Calculated properties

Crystal & Symmetry & System & Method & Remark & Result & measured \\
\hline
SiGe & P63/mmc & - & DFT-LDA & - & bulk modulus B$_{0}$ 82 GPa & - \\
cubic tricobalt tetraselenide & - & - & DFT (PBE) & - & computed band gap 0.00 eV & - \\
KAlF$_{4}$ (potassium aluminum tetrafluoride) & I$\bar{4}$m2, tetragonal & applied [100]–[001] shear of +3% & DFT (PBE) & - & average nearest-neighbor distance 1.885 Å; min. F–1NN distance 1.703 Å; maximum first-shell bond length around fluorine 1.705 Å & - \\
Zr3HfTi4Si8 & Pmm2 & - & MACE-MPA-0 (machine-learned potential) & without LO-TO splitting & ω$_{max}$(Γ) 373 1/cm & - \\
rutile germanium oxide & P4$_{2}$/mnm, tetragonal & uniaxially strained by -0.75% along [001] & DFT-LDA & - & volume per atom 9.1 Å³/atom & unstrained GeO2 (P42/mnm): volume 9.22 Å³/atom (diffraction) \\
antiperovskite Fe$_{3}$AlC & - & - & LAK & - & total magnetic moment per atom 1.22 Bohr magnetons per atom & - \\
PbSi$_{4}$ & I$\bar{4}$m2, tetragonal & - & DFT (PBE) & - & volume per atom 23.8 Å³/atom & - \\
HfSiO$_{4}$ (hafnium orthosilicate) & Imm2, orthorhombic & keeping the GeSiO$_{4}$ lattice & DFT (r2SCAN) & - & computed minimum vertical band gap 4.946 eV & - \\
B2 TiAu & Pm$\bar{3}$m, cubic & - & DFT-LDA & doubtful & formation energy -0.38 eV atom⁻¹ & - \\
CdGeSb2Te5 & P3m1, #156 & -2% biaxial strain in the (0001) plane & rev-vdW-DF2 & - & volume per atom 29.8 Å³/atom & - \\
alpha-Ga2O3 & R-3c & +1.2% uniaxial strain along [11-20] & DFT (PBEsol) & - & volume per atom 9.8 Å³/atom & unstrained Ga2O3 (C2/m): volume 10.44 Å³/atom (273 K, diffraction) \\
MnO (manganese monoxide) & R$\bar{3}$m, rhombohedral & uniaxially strained by -1% along [11$\bar{2}$0] & PET-OMat-S (machine-learned potential) & doubtful & strain energy per atom 0.611 meV per atom; σ$_{uniaxial}$ (tensile > 0) -1.694 GPa & - \\
Mg2Zn2S3Se & P3m1 & +2.4% biaxial strain in the (10-10) plane & DFT (r2SCAN) & - & computed band gap 2.32 eV & - \\
TaSbO$_{5}$ & Pm, monoclinic & -4.5% isotropic strain within the (001) plane & DFT (PBEsol) & - & volume per atom 12.6 Å³/atom & - \\
ZrTiS$_{4}$ & P$\bar{3}$m1, trigonal & +2.4% isotropic strain within the (0001) plane & PBE+D3(BJ) & - & strain energy per atom 10.86 meV per atom; direction-averaged in-plane stress σ$_{ip}$ (positive for tension) 3.633 GPa & - \\
zinc-blende ZnSe & F$\bar{4}$3m, cubic & -1.5% isotropic strain within the (001) plane & HSE06@PBE & - & computed minimum vertical band gap 2.404 eV & unstrained ZnSe (F-43m): band gap 2.7 eV (bulk) \\
InAlAs$_{2}$ & P3m1, trigonal & - & DFT (r2SCAN) & - & volume per atom 25.5 Å³/atom & - \\
B1 lead sulphide & - & +2.4% strain along the [001] axis, no transverse cell relaxation & DFT (r2SCAN) & - & hole effective mass (harmonic mean over directions) 0.154 mₑ; strain energy per atom 5.729 meV per atom; σ$_{uniaxial}$ (tensile > 0) 2.872 GPa & unstrained PbS (Fm-3m): hole mass 0.1 m_e \\
In$_{2}$GaSb$_{3}$ & Cm, monoclinic & - & DFT (PBE) & - & minimum optical phonon frequency ω$_{min}$ at the Γ point (imaginary modes negative) 29.56 1/cm & - \\
NdMn2P2 & C2 & - & DFT (PBE) & - & a-axis length 11.35 Å; cell length b 6.568 Å; unit-cell edge length c 6.684 Å; lattice angle β of the conventional cell 90.20 deg & - \\
rock-salt LaAs & Fm-3m & -3% biaxial strain in the (001) plane, other dimensions held & DFT (PBEsol) & - & average nearest-neighbor distance 2.965 Å; min. La–1NN distance 2.965 Å; maximum first-shell bond length around lanthanum 3.056 Å & - \\
Sc$_{3}$Al$_{2}$InN$_{6}$ & C2/m, monoclinic & - & DFT-LDA & - & hole effective mass (harmonic mean over directions) 0.288 mₑ & - \\
Cu$_{6}$InAuS$_{4}$ & R$\bar{3}$, rhombohedral & -1.5% isotropic strain within the (10$\bar{1}$0) plane & DFT (PBE) & doubtful & mean density of states in a window of roughly ±0.4 eV centred on E$_{F}$ 0.217 states/eV per atom & - \\
EuSi3 & P4/mmm & - & DFT (r2SCAN) & - & mean density of states in a window of roughly ±0.4 eV centred on E$_{F}$ 0.571 states/eV per atom; largest atomic spin magnetic moment 6.552 Bohr magnetons & - \\